Computed values

rhombohedral BiAlO₃ (R3c), under an applied pressure of 10 GPa | PBEsol | lattice parameter a: 5.287 Å | c: 12.92 Å | calculated density: 9.049 g/cm3 | mean nearest-neighbour (NN) spacing: 1.964 Å | smallest first-neighbour distance of aluminum: 1.862 Å | distance from aluminum to the furthest atom in its first coordination sphere: 1.916 Å [experimental value: BiAlO3 (R3c) at ambient pressure: a = 5.375, c = 13.391 Å (powder); BiAlO3 (perovskite, R3c) at ambient pressure: density 8.201 g/cm³ (from unit-cell volume)]
rock-salt HfN (Fm3̄m), under biaxial strain of +2.25% in the (001) plane | MACE-MPA-0 (machine-learned potential) | ΔE vs. the undeformed cell: 18.59 meV/atom | average in-plane stress (tensile positive): 10.78 GPa